Calculated properties

In experiments on GeO2 (P3221), the refractive index is 1.735 (quartz) and the size of the birefringence is 0.04 (hexagonal). In experiments on GeO2 (P42/mnm), the electronic permittivity is 4.1 (in the basal plane). We ran DFT-PBEsol on α-quartz GeO2 [P3221, #154] and found that its frequency of the lowest Γ-point optical mode (negative values denote imaginary frequencies) is 120.3 cm^-1, its average electronic part of the relative permittivity is 3.176, its polarization-averaged long-wavelength refractive index is 1.782 and its birefringence (ne − no) is 0.033. We ran DFT (LDA) on NaLaTi2O6 [Amm2] (remark: doubtful: it includes the strain energy of another functional's geometry) and found that its heat of formation is -3.42 eV per atom.